DFT results

crystal	symmetry	measured	functional	remark	result
YAu₂	#139	formation enthalpy = -253.8 kJ/mol (high-temperature direct synthesis calorimetry)	MS2	-	energy of formation -0.85 eV/atom
Re₂Al	#139	a = 2.98, c = 9.58 Å (powder)	DFT-LDA	-	lattice constant a 2.954 Å; lattice constant c 9.517 Å
CeWO4Cl	Pc	-	B3LYP	-	theoretical least direct gap 3.44 eV
BaCuB₂O₅	#5	-	HSE06 hybrid DFT	-	theoretical band gap 3.87 eV
NaCl-type BaS	-	static permittivity = 11.3	r2SCAN+D4	-	static permittivity 12.9
M'-type YTaO₄	-	volume = 12.25 Å³/atom (diffraction)	MS2	-	volume 12.2 Å³/atom
B2 ScAl	-	-	DFT (PBE)	-	volume 19.3 Å³/atom
Gd2CuO4	I4/mmm	-	revPBE	in its own antiferromagnetic order	net moment 0.00 μB/atom
cubic Laves phase ScNi₂	-	-	revPBE	-	net moment 0.00 μB/atom
calcite CaCO3	R-3c	bulk modulus = 67 GPa (powder, synchrotron X-ray diffraction to 1.75 GPa)	r2SCAN+D4	-	bulk modulus 85 GPa
CeB₆	#221	formation enthalpy = -0.52038 eV/atom (298 K)	vdW-DF-cx	-	energy of formation -0.51 eV/atom
Cs₂HfF₆	#164	-	revPBE+D3	the highest polar mode's	TO phonon at Γ 441 cm⁻¹